DFT (r2SCAN) gives Cr2 S6 Sr3 in R-3c, No. 167 (remark: without scattering by spins) a r2SCAN-BTE κl ∥ a at room temperature of 1.82 W/(m·K), a lattice thermal conductivity along the b axis at room temperature (BTE, r2SCAN) of 1.82 W/(m·K), a c-axis κ_lat at room temperature from first-principles Boltzmann transport (r²SCAN) of 2.96 W/(m·K), an isotope-pure κph at room temperature, averaged over directions (BTE, r2SCAN) of 2.21 W/(m·K) and a lattice contribution to the thermal conductivity at room temperature, maximized over direction (Boltzmann equation, r2SCAN functional) of 2.96 W/(m·K).
r²SCAN+rVV10 predicts that Ca5Al2Sb6 in Pbam has a r2SCAN-BTE κl ∥ a at room temperature of 1.53 W/(m·K), a lattice thermal conductivity along the b axis at room temperature (BTE, r2SCAN) of 1.48 W/(m·K), a c-axis κ_lat at room temperature from first-principles Boltzmann transport (r²SCAN) of 2.80 W/(m·K), a MFP below which phonons contribute 50% of κ_lat at room temperature (r²SCAN, BTE) of 23.9 nm, an isotope-pure κph at room temperature, averaged over directions (BTE, r2SCAN) of 1.96 W/(m·K) and a relative weight of four-phonon processes in the scattering of heat-conducting phonons at room temperature (r2SCAN Boltzmann transport) of 7.2 %. When it is measured, the thermal conductivity is 1.5 W/(m K) (polycrystal, 305 K, less the electrons' part).
DFT (r2SCAN) gives double perovskite Ba2LuSbO6 a r2SCAN-BTE κl ∥ a at room temperature of 5.67 W/(m·K), a lattice thermal conductivity along the b axis at room temperature (BTE, r2SCAN) of 5.67 W/(m·K), a c-axis κ_lat at room temperature from first-principles Boltzmann transport (r²SCAN) of 5.67 W/(m·K), a MFP below which phonons contribute 50% of κ_lat at room temperature (r²SCAN, BTE) of 12.0 nm, an isotope-pure κph at room temperature, averaged over directions (BTE, r2SCAN) of 5.68 W/(m·K) and a relative weight of four-phonon processes in the scattering of heat-conducting phonons at room temperature (r2SCAN Boltzmann transport) of 17.4 %.
DFT (r2SCAN) gives Mg3 O6 Te1 in R-3, No. 148 a r2SCAN-BTE κl ∥ a at room temperature of 8.42 W/(m·K), a lattice thermal conductivity along the b axis at room temperature (BTE, r2SCAN) of 8.42 W/(m·K), a c-axis κ_lat at room temperature from first-principles Boltzmann transport (r²SCAN) of 8.41 W/(m·K), a MFP below which phonons contribute 50% of κ_lat at room temperature (r²SCAN, BTE) of 45.4 nm, an isotope-pure κph at room temperature, averaged over directions (BTE, r2SCAN) of 8.52 W/(m·K) and a relative weight of four-phonon processes in the scattering of heat-conducting phonons at room temperature (r2SCAN Boltzmann transport) of 4.8 %.
DFT (r2SCAN) predicts that ilmenite-type CaSnO3 has a r2SCAN-BTE κl ∥ a at room temperature of 13.82 W/(m·K), a lattice thermal conductivity along the b axis at room temperature (BTE, r2SCAN) of 13.82 W/(m·K), a c-axis κ_lat at room temperature from first-principles Boltzmann transport (r²SCAN) of 9.54 W/(m·K), a MFP below which phonons contribute 50% of κ_lat at room temperature (r²SCAN, BTE) of 74.2 nm, an isotope-pure κph at room temperature, averaged over directions (BTE, r2SCAN) of 12.58 W/(m·K) and a relative weight of four-phonon processes in the scattering of heat-conducting phonons at room temperature (r2SCAN Boltzmann transport) of 3.0 %. When CaSnO3 (Pnma) is measured, the thermal conductivity is 0.0333 W/(cm K) (338.6 K, specimen density 5.08 g/cm3, 0.57% water absorption) and the thermal conductivity is 0.0327 W/(cm K) (318.7 K, specimen density 5.08 g/cm3, 0.57% water absorption).
DFT (r2SCAN) gives orthorhombic ZnAs a r2SCAN-BTE κl ∥ a at room temperature of 2.87 W/(m·K), a lattice thermal conductivity along the b axis at room temperature (BTE, r2SCAN) of 3.56 W/(m·K), a c-axis κ_lat at room temperature from first-principles Boltzmann transport (r²SCAN) of 3.47 W/(m·K), a MFP below which phonons contribute 50% of κ_lat at room temperature (r²SCAN, BTE) of 88.0 nm, an isotope-pure κph at room temperature, averaged over directions (BTE, r2SCAN) of 3.32 W/(m·K) and a relative weight of four-phonon processes in the scattering of heat-conducting phonons at room temperature (r2SCAN Boltzmann transport) of 8.3 %. Experiment gives it a thermal conductivity of 2 W/(m K) (295 K, total conductivity measured at 2-400 K).
DFT (r2SCAN) gives Cd1 S4 Sr1 Zn2 in I-42m, No. 121 a r2SCAN-BTE κl ∥ a at room temperature of 2.42 W/(m·K), a lattice thermal conductivity along the b axis at room temperature (BTE, r2SCAN) of 2.42 W/(m·K), a c-axis κ_lat at room temperature from first-principles Boltzmann transport (r²SCAN) of 1.49 W/(m·K), a MFP below which phonons contribute 50% of κ_lat at room temperature (r²SCAN, BTE) of 10.1 nm, an isotope-pure κph at room temperature, averaged over directions (BTE, r2SCAN) of 2.13 W/(m·K) and a relative weight of four-phonon processes in the scattering of heat-conducting phonons at room temperature (r2SCAN Boltzmann transport) of 11.2 %.
DFT (r2SCAN) predicts that Sr-hardystonite (Sr2ZnSi2O7) has a r2SCAN-BTE κl ∥ a at room temperature of 2.49 W/(m·K), a lattice thermal conductivity along the b axis at room temperature (BTE, r2SCAN) of 2.49 W/(m·K), a c-axis κ_lat at room temperature from first-principles Boltzmann transport (r²SCAN) of 2.03 W/(m·K), a MFP below which phonons contribute 50% of κ_lat at room temperature (r²SCAN, BTE) of 35.3 nm, an isotope-pure κph at room temperature, averaged over directions (BTE, r2SCAN) of 2.35 W/(m·K) and a relative weight of four-phonon processes in the scattering of heat-conducting phonons at room temperature (r2SCAN Boltzmann transport) of 12.0 %.